DFT results

- ordered Zr0.5Hf0.5Ru (P4/mmm): DFT-PBEsol ΔEf -0.70 eV/atom
- Ta3V3Se4 (Amm2): PET-OMAD-S (machine-learned potential) (remark: doubtful: it includes the strain energy of another functional's geometry) ΔEf -0.56 eV/atom
- ZrPtSSe3 (P3m1): r2SCAN+D3(BJ) ΔEf -1.08 eV/atom
- In2Ag2SnSb (P4mm): DFT-PBEsol ΔEf 0.03 eV/atom
- Sn2Si3Ge5 (R3m): SCAN+rVV10 (remark: doubtful: it includes the strain energy of another functional's geometry) ΔEf 0.10 eV/atom
- HfCoGe2Si2 (R3m): DFT-PBEsol ΔEf -0.37 eV/atom
- RaB2H6 (R3m): N12 (remark: doubtful: it includes the strain energy of another functional's geometry) ΔEf -0.29 eV/atom
- MgZr2Rh3 (P4/mmm): hybrid DFT (HSE06) (remark: doubtful: it includes the strain energy of another functional's geometry) ΔEf -0.96 eV/atom
- Au2GeSe3 (Cc): MS2 (remark: doubtful: it includes the strain energy of another functional's geometry) ΔEf -0.04 eV/atom
- MnCd3O4 (Pmmm): DFT (LDA) (remark: not the ground state; doubtful: it includes the strain energy of another functional's geometry) ΔEf -1.21 eV/atom
- Ti3C2N (I4/mmm): r2SCAN+rVV10+SOC ΔEf -1.41 eV/atom
- LaYO2 (R-3m): hybrid DFT (HSE06) ΔEf -2.95 eV/atom
- In3Al2P2As3 (R3m): DFT-PBEsol ΔEf -0.29 eV/atom
- SrRhSi3 (I4mm): rev-vdW-DF2 ΔEf -0.61 eV/atom
- AsTeBr (P63mc): PET-OMat-S+D3(BJ) (machine-learned potential) ΔEf -0.36 eV/atom
- SbGeSi6 (R3): OFR2 (remark: doubtful: it includes the strain energy of another functional's geometry) ΔEf 0.23 eV/atom
- KMgSb (P4/nmm): DFT-PBEsol ΔEf -0.59 eV/atom
- ordered Mg0.2Cd0.8S (R3m): rev-vdW-DF2 (remark: doubtful: it includes the strain energy of another functional's geometry) ΔEf -0.87 eV/atom
- Sr2GeO4 (I4/mmm): RPA@r2SCAN ΔEf -2.73 eV/atom
- MgOBr (C2/m): RPA@r2SCAN ΔEf -1.80 eV/atom
- LaRh2Si2C (I4/mmm): DFT (LDA) ΔEf -0.83 eV/atom
- Ga2AlAsBi2 (P3m1): hybrid DFT (HSE06) (remark: doubtful: it includes the strain energy of another functional's geometry) ΔEf -0.13 eV/atom
- Ca2Nb2O7 (C2/m): SCAN+rVV10 (remark: doubtful: it includes the strain energy of another functional's geometry) ΔEf -3.26 eV/atom [lab value: Ca2Nb2O7 (P21): formation enthalpy = -3346 kJ/mol (298.15 K)]
- MgSnPAs (I212121): DFT-PBEsol ΔEf -0.28 eV/atom